Calculated properties

| Formula | Space group | Case | Theory | Remark | Result | experiment |
|---|---|---|---|---|---|---|
| indium telluride chloride (InTeCl) | P2$_1$/c, no. 14 | - | DD-RSH-CAM with spin-orbit coupling | - | theoretical E$_g$ 2.9 eV | - |
| anticotunnite sodium sulfide | - | - | HSE06 | - | net magnetic moment μ 0.0 μ_B/atom | - |
| 1T-Lu$_2$CCl$_2$ | - | - | HSE06 | - | theoretical direct band gap 1.82 eV | - |
| LaYS$_4$ | Aea2, no. 41 | - | r2SCAN+rVV10 | - | formation energy per atom -2.0 eV/atom | - |
| Tl$_4$Sb$_2$Te$_5$ | R$\bar{3}$m, no. 166 | - | r2SCAN+rVV10 | - | volume 34 A^3/atom | - |
| Na$_2$B$_2$TeO$_7$ | C2/c, no. 15 | - | r²SCAN | - | volume 10 A^3/atom | - |
| Cs2KOsO6 | P4mm | - | r²SCAN | - | formation energy per atom -1.4 eV/atom | - |
| C$_2$NS$_2$Br$_3$ | Cm, no. 8 | - | r2SCAN+D4 | - | theoretical E$_g$ 1.5 eV | - |
| Ni3Bi2S2 | C2/m | - | PBE | - | volume 19 A^3/atom | volume 18.28 Å³/atom (diffraction) |
| BaAg2GeSe4 | I222 | - | r²SCAN | - | volume 27 A^3/atom | volume 26.44 Å³/atom (diffraction) |
| potassium carbonate (K$_2$CO$_3$) | Pmmn, no. 59 | temperature: 1200 | PET-MAD, by classical dynamics at 300 K | - | α$_L$(300 K) from MD with a universal MLIP 32.3 ppm/°C | - |
| Mg$_7$Fe$_3$O$_{10}$ | P$\bar{1}$, no. 2 | - | r2SCAN+U | - | maximum local magnetic moment 3.39 μB; μ$_{0M}$ 0.00 T; E(lowest non-FM order) − E(FM) -39 meV per magnetic atom | - |
| La$_2$Ir$_3$Si$_2$ | Cmcm, no. 63 | - | PBE | - | shear modulus 41 GPa; Young modulus 113 GPa | - |
| ordered Cs$_{0.5}$Rb$_{0.5}$BaSb | Pmn2$_1$, no. 31 | - | r2SCAN+rVV10 | - | volume 46 A^3/atom | - |
| YNiTl | Pnma | - | r²SCAN | - | net magnetic moment μ 0.0 μ_B/atom | - |
| Sr$_2$MnGeO$_6$ | Fm$\bar{3}$m, no. 225 | - | r2SCAN+U | - | maximum local magnetic moment 2.57 μB; μ$_{0M}$ 0.00 T; E(lowest non-FM order) − E(FM) -14.2 meV per magnetic atom | - |
| Na3Co5O10 | Cm | - | the learned potential PET-OMATPES, at its own relaxed structure and not DFT's | - | equilibrium volume predicted by a machine-learned interatomic potential 10.27 A^3/atom; formation energy from a machine learning potential at its own optimized geometries -1.456 eV/atom; machine-learned force field energy above the hull of competing phases at MLFF-optimised geometries 11 meV/atom | - |
| LiRh3NbO8 | R-3m | - | r²SCAN | the magnetic order is undecided | net magnetic moment μ 0.1 μ_B/atom | - |
| CoPO3F | Cmc21 | - | r2SCAN+U+rVV10 | - | maximum local magnetic moment 2.59 μB; μ$_{0M}$ 0.00 T; E(lowest non-FM order) − E(FM) -4 meV per magnetic atom | - |
| Cs$_2$LiOsO$_6$ | Cm, no. 8 | - | r²SCAN | - | volume 18 A^3/atom | - |
| Rb2Mn5O8 | C2 | - | r²SCAN | - | mass per unit volume 4.05 g cm⁻³; cohesive energy (E$_{coh}$) 4.66 eV/atom | - |
| CrMo2O6 | P42/mnm | - | PBE | - | mass per unit volume 5.86 g cm⁻³; ΔE vs. competing phases 19 meV/atom; cohesive energy (E$_{coh}$) 5.88 eV/atom; total density of states (TDOS) at E$_F$ 0.38 per eV per atom | - |
| Rb$_2$SrGe$_4$ | R3m, no. 160 | temperature: 900, doping: 19 | a constant relaxation time in r2SCAN with spin-orbit coupling | - | n-type Seebeck coefficient S (10¹⁹ cm⁻³, 900 K, CRTA) -454 μV/K; Seebeck coefficient at 900 K and a hole concentration of 10¹⁹ cm⁻³ in the constant relaxation time approximation 593 μV/K | - |
| rock-salt radium oxide | - | - | HSE06 | - | theoretical direct band gap 3.07 eV | - |
| Na$_2$PdO$_3$ | C2/m, no. 12 | - | r²SCAN | - | formation energy per atom -1.2 eV/atom | - |
| Ra$_2$SbSe | C2/m, no. 12 | - | HSE06 | - | theoretical E$_g$ 0.6 eV | - |
| strontium hydroxide (Sr(OH)$_2$) | Cm, no. 8 | - | r2SCAN+rVV10 | - | mass per unit volume 3.10 g cm⁻³; ΔE vs. competing phases 48 meV/atom; cohesive energy (E$_{coh}$) 4.43 eV/atom | - |
| ZnFeF$_4$ | Cmmm, no. 65 | start: HSE06 | G0W0@HSE06 | - | HSE06+G0W0 band gap 4.78 eV; minimum spin-conserving direct band gap (HSE06+G0W0) 5.15 eV; CBM exchange splitting (G0W0, HSE06 starting point) 0.00 eV; valence band edge spin splitting (HSE06+G0W0) 0.00 eV | - |
| fluorite-type barium fluoride | - | - | DD-r2SCANH with spin-orbit coupling | - | theoretical E$_g$ 11.7 eV | band gap 10.6 eV (probably a direct gap, at 298 K, by two-photon absorption) |
| KBiFe$_2$O$_5$ | Cmc2$_1$, no. 36 | - | HSE06+D3 | - | theoretical E$_g$ 4.2 eV | KBiFe2O5 (orthorhombic, brownmillerite family, Pna21): band gap 1.59 eV (direct) |
| Mg2AlNbO6 | R3 | - | PBE | - | mass per unit volume 4.19 g cm⁻³; ΔE vs. competing phases 43 meV/atom; cohesive energy (E$_{coh}$) 5.98 eV/atom | - |
| sodium orthovanadate (Na$_3$VO$_4$) | P$\bar{4}$3n, no. 218 | - | r²SCAN | - | mass per unit volume 2.77 g cm⁻³; ΔE vs. competing phases 49 meV/atom; cohesive energy (E$_{coh}$) 4.70 eV/atom | Na3VO4 (cubic): density 2.722 g/cm³ |